r2SCAN meta-GGA run on SrNbVO6 (space group P-1) finished: atomic volume = 14.0 Å³/atom
r2SCAN+U+rVV10 run on FeSeF7 (space group P21/c) finished: ΔE_f = -2.15 eV atom⁻¹
r2SCAN+U run on Ti3O5 (space group Cmc21) finished: energy above the convex hull of competing phases = -8 meV/atom
r2SCAN+U run on AgCrVO4 (space group Pmmn) finished: calculated density = 5.10 g/cm3, energy above the convex hull of competing phases = 136 meV/atom
r2SCAN meta-GGA run on SrCa2BiN3 (space group C2/m) finished: ΔE_f = -0.83 eV atom⁻¹
r2SCAN meta-GGA run on YZnGaO4 (space group P4/nbm) finished: atomic volume = 12.8 Å³/atom
r2SCAN+U run on Fe2VO5 (space group C2/c) finished: magnetic moment per atom = 0.00 Bohr magnetons per atom
r2SCAN+U run on Fe2TiO5 (space group C2/c) finished: shear modulus μ = 89 GPa, modulus of elasticity in tension = 233 GPa
r2SCAN meta-GGA run on ScTiPt2 (space group I4/mmm) finished: atomic volume = 16.7 Å³/atom
r2SCAN+rVV10 run on ScSBr (space group Pmmn) finished: atomic volume = 25.3 Å³/atom
r2SCAN+U run on RbFeO2 (space group Cc) finished: maximum local moment m_max = 3.67 μB, saturation magnetisation μ_0M_s = 0.00 T, energy of the lowest non-ferromagnetic order relative to the ferromagnetic state = -329 meV per magnetic atom; vs lab value: RbFeO2 (Pbca): ordered moment = 3.925 μB (for Fe, neutron powder diffraction)
r2SCAN+rVV10 run on ScS2 (space group Pnma) finished: magnetic moment per atom = 0.00 Bohr magnetons per atom
r2SCAN meta-GGA run on Ti2VAl (space group P42/mmc) finished: atomic volume = 16.0 Å³/atom
r2SCAN meta-GGA run on CaLa2IrO6 (space group P2/c) finished: magnetic moment per atom = 0.00 Bohr magnetons per atom
r2SCAN meta-GGA run on ZnHfRuO6 (space group Pna21) finished: ΔE_f = -1.93 eV atom⁻¹
r2SCAN meta-GGA run on SrV2O4Se2 (space group P1) finished: atomic volume = 17.1 Å³/atom